Computed values

| compound | symmetry | system | theory | remark | result | observed |
|---|---|---|---|---|---|---|
| BaGdCuTe$_{3}$ | Cmcm | - | PBE+U | - | largest spin moment on one atom 6.880 μB | - |
| Bi2FeAlO6 | R-3 | - | DFT-HSE06 | - | largest spin moment on one atom 4.214 μB | - |
| LiCrPBr | P3m1 | +4.5% biaxial strain in the (0001) plane, other dimensions held | DFT-HSE06 | - | largest spin moment on one atom 3.343 μB | - |
| MgMn$_{5}$S$_{3}$Se$_{3}$ | P3m1 | (10$\bar{1}$0)-plane biaxial strain: +1.5% | DFT-PBE | - | largest spin moment on one atom 4.407 μB; energy relative to the unstrained cell 2.203 meV/atom; mean in-plane stress, positive in tension 1.033 GPa | - |
| PbSb2O6-type NiSb$_{2}$O$_{6}$ | - | - | WC | - | largest spin moment on one atom 1.607 μB | NiSb2O6 (P42/mnm): ordered moment 1.6 μB (for Ni, 1.5 K, neutron powder diffraction) |
| MnFeTa2O8 | Cm | - | DFT-r2SCAN | - | largest spin moment on one atom 4.120 μB | - |
| LiFePO$_{4}$ | I$\bar{4}$ | - | DFT-PBEsol | - | largest spin moment on one atom 3.473 μB; energy relative to the Pnma structure 54.03 meV/atom | LiFePO4 (olivine, Pnma): ordered moment 3.8 μB (for Fe, neutron diffraction) |
| Ni$_{2}$As$_{2}$VO$_{8}$ | P2$_{1}$/c | - | DFT-r2SCAN | - | largest spin moment on one atom 2.590 μB | - |
| LiBiCr2O6 | Cmm2 | - | DFT-r2SCAN | - | largest spin moment on one atom 2.080 μB | - |
| HfNbV$_{2}$O$_{8}$ | C2/m | (100) biaxial strain, ε$_{∥}$ = +2.4%, ε$_{⊥}$ = 0 | RPBE | - | largest spin moment on one atom 1.504 μB | - |
| InSbNi$_{2}$O$_{6}$ | R3 | (0001)-plane biaxial strain: -2% | DFT-PBEsol | - | largest spin moment on one atom 1.369 μB; energy relative to the unstrained cell 7.799 meV/atom; mean in-plane stress, positive in tension -5.751 GPa | InSbNi2O6 (R3): ordered moment 1.89 μB (for Ni, at 1.7 K, by neutron diffraction, on a powder) |
| Mg$_{4}$MnO$_{5}$ | R$\bar{3}$m | - | PBE+U | - | largest spin moment on one atom 4.527 μB | - |
| EuPt$_{4}$C | Pnma | - | PBE+U | - | largest spin moment on one atom 6.710 μB | - |
| Y$_{2}$MnSe$_{4}$ | Fd$\bar{3}$m | - | revPBE | - | largest spin moment on one atom 4.210 μB | - |
| K3NiO3 | C2/m | - | PBE+U | - | largest spin moment on one atom 1.990 μB | - |
| La$_{2}$Ni$_{5}$Cu$_{5}$ | Pmmm | - | DFT-PBE | - | largest spin moment on one atom 0.000 μB | - |
| Hf$_{2}$Cr$_{3}$Ru | P6$_{3}$/mmc | - | DFT-PBE | - | largest spin moment on one atom 0.000 μB | - |
| CuMnMo$_{2}$O$_{8}$ | P$\bar{1}$ | - | PBE+U | - | largest spin moment on one atom 4.530 μB | - |
| Rb$_{4}$CrPtF$_{12}$ | R$\bar{3}$m | at the lattice parameters of K$_{4}$CrPtF$_{12}$ | DFT-r2SCAN | - | largest spin moment on one atom 1.627 μB | - |
| SrMnSb2 | I-4m2 | at 8 GPa | rev-vdW-DF2+U | - | largest spin moment on one atom 4.252 μB | SrMnSb2 (orthorhombic Pnma) at ambient pressure: ordered moment 3.8 μB (for Mn, neutron diffraction) |
| CsCoAsO$_{4}$ | Pna2$_{1}$ | - | PBE+U | - | largest spin moment on one atom 2.690 μB | - |
| CrAsSe$_{4}$ | - | 2D sheet, under an in-plane biaxial strain of -1.5% | HSEsol | doubtful: the k-mesh, or the interpolation on it, may be too coarse | largest spin moment on one atom 2.949 μB | - |
| LiMnRuO$_{4}$ | Imma | - | DFT-r2SCAN | - | largest spin moment on one atom 3.860 μB | - |
| CoCl$_{2}$ | P$\bar{3}$m1 | - | DFT (LDA) | - | largest spin moment on one atom 2.392 μB | CoCl2 (rhombohedral, R-3m): ordered moment 3.1 μB (for Co, neutron diffraction) |
| Li$_{2}$VF$_{6}$ | P4$_{2}$/mnm | - | DFT-PBEsol | - | largest spin moment on one atom 0.956 μB | - |
| GdY2MoB7 | Cmcm | - | PBE+U | - | largest spin moment on one atom 6.930 μB | - |
| NaFeCrF$_{6}$ | P1 | - | PBE+U | - | largest spin moment on one atom 3.790 μB | - |
| orthorhombic Mn$_{3}$V$_{2}$O$_{8}$ | - | - | DFT-r2SCAN | - | largest spin moment on one atom 4.460 μB | ordered moment 4 μB (for Mn, 3.04 K, neutron powder diffraction) |
| CaNi$_{2}$O$_{4}$ | I4$_{1}$/a | (001) biaxial strain, ε$_{∥}$ = +3.6%, ε$_{⊥}$ = 0 | DFT-PBEsol | - | largest spin moment on one atom 0.651 μB; energy relative to the unstrained cell 19.12 meV/atom; mean in-plane stress, positive in tension 7.586 GPa | - |
| K$_{2}$NiO$_{2}$ | I4/mmm | - | DFT-PBE | - | largest spin moment on one atom 1.164 μB | - |
| AgNiSi$_{2}$O$_{6}$ | C2/c | - | PBE+U | - | largest spin moment on one atom 1.820 μB | - |
| KTl$_{2}$NiF$_{6}$ | C2/m | - | DFT-r2SCAN | - | largest spin moment on one atom 1.000 μB | - |